First-principles data

OsTaSb (space group F4̄3m, no. 216) by DFT (PBE) → calculated electronic band gap 0.56 eV
TbHTe (space group P6̄m2, no. 187) by r2SCAN+rVV10 (remark: 4f levels left out) → calculated electronic band gap 1.91 eV
CH₄O₂Se (space group P1̄, no. 2) by r2SCAN+D4 → calculated electronic band gap 4.34 eV
K2PdI6 (space group I4/mmm) by HSE06 with spin-orbit coupling → calculated electronic band gap 0.40 eV
VFeLiO₄ (space group Imma, no. 74) by DFT (r2SCAN) → calculated electronic band gap 0.00 eV
AgTlS (space group Pnma, no. 62) by hybrid DFT (HSE06) → calculated electronic band gap 1.08 eV
Na8Se3S (space group Pm-3m) by hybrid DFT (HSE06) → calculated electronic band gap 3.10 eV
MnRbF₄ (space group P4/mbm, no. 127) by r2SCAN+U → calculated electronic band gap 1.65 eV
monoclinic scandium oxide by DFT (r2SCAN) → calculated electronic band gap 4.05 eV [experiment: Sc2O3 (Ia-3): band gap 5.7 eV]
thortveitite-type magnesium pyroarsenate (space group C2/m, no. 12) by hybrid DFT (HSE06) → calculated electronic band gap 5.58 eV
sphene (calcium titanium silicate) (space group C2/c, no. 15) by r2SCAN+U → calculated electronic band gap 3.59 eV
orthorhombic bismuth niobate by r2SCAN+rVV10 → calculated electronic band gap 3.43 eV [experiment: band gap 3.08 eV (powder, diffuse reflectance)]